Compound  Symmetry  System  Functional  Theoretical band gap [eV]  measured
ScI₃ (scandium(III) iodide)  R-3  -1.5% biaxial strain in the (0001) plane  r²SCAN+D3(BJ)  2.24  -
C1 In2 Ni6  Fm-3m  -  LDA  0.00  -
Al1 N2 Y1  I-42d  -  HSE06  4.02  -
ferroelectric LiTaO3  R3c  -1.5% uniaxial strain along [0001]  HSE06  4.92  unstrained LiTaO3 (R3c): band gap 4.53 eV (powder, diffuse reflectance)
purple plague (gold dialuminide)  Fm-3m  -0.5% biaxial strain in the (111) plane  r²SCAN-L  0.00  unstrained AuAl2 (Fm-3m): band gap 0 eV (a metal, no gap)
WS₃ (tungsten(VI) sulfide)  P4/ncc  -  LDA  1.06  -
Al1 Ta1  P2₁/m  -  HSE06  0.00  Al1 Ta1 (phase not stated): band gap 0 eV (metallic, no gap)
Ba1 Rb1 Sb1  P6₃/mmc  -  HSE06  0.45  -
Ba4 Se1 Te3  Pmmm  -2.4% biaxial strain in the (001) plane, other dimensions held  HSE06  2.22  -
Co2 Ge1 Ti1  Fm-3m  -1% biaxial strain in the (110) plane  SCAN  0.00  -
B2 ruthenium monoaluminide  -  -3.6% uniaxial strain along [001], other dimensions held  PBEsol  0.00  unstrained RuAl (Pm-3m): band gap 0 eV (metallic, no gap)
Co2 Ge2 Lu1  I4/mmm  +3% uniaxial strain along [001]  HISS  0.00  -
B2 N1 P1  I-42d  -  GFN1-xTB (tight binding)  2.90  -
Ag1 O2 Rb3  Ibam  -  HISS+SOC  3.48  -
SrMg2P2  P-3m1  -  B3LYP  2.69  -
C6 Ge5 Pb3  Cm  -  WC  0.00  -
AgHg2InSe4  I-42m  -  MS2  0.00  -
Sn5 Sr1 Te6  C2/m  -  SCAN+rVV10  0.43  -
Ir2 Ni1 Pt2  R-3m  -  optB88-vdW  0.00  -
Al1 Cu2 In1 O16 W4  C2  -  HSE06  2.34  -
Mo2 Ni1 Ru1  Pmmm  -  revTPSS  0.00  -
In1 N2 Sc1  R-3m  -  HSEsol  2.08  -
GaAl4As5  R3m  -  r2SCAN  1.74  -
AlAsO₄ (aluminum orthoarsenate)  I4₁/amd  -  DD-r²SCANH  6.57  -
Au1 In1 Sn1  Ima2  -  r2SCAN  0.00  -
Cd2 Cs1 Na2 O4 Rb1  Cm  -  AM05  1.09  -
C2 In1 K1 O6  R-3  +0.8% biaxial strain in the (0001) plane  GW (G0W0 from HSE06)  7.05  -
La2 Mg2 Pd1  I4/mmm  on the lattice of Mg2Sc2Pd  HISS  0.00  -
Hf1 O8 Pb2 Si1  I-4m2  on the lattice of HfSn2SiO8  PBEsol  1.71  -
Al1 As2 Ga3 P2  Pmm2  -  DD-r²SCANH  2.06  -
C2H6Zn  P21/c  at 0.5 GPa  SOGGA  4.23  -
Ta2O5  Cmmm  +0.8% biaxial strain in the (010) plane  TASK  3.14  unstrained Ta2O5 (Amm2): band gap 4.0 eV (powder, diffuse reflectance)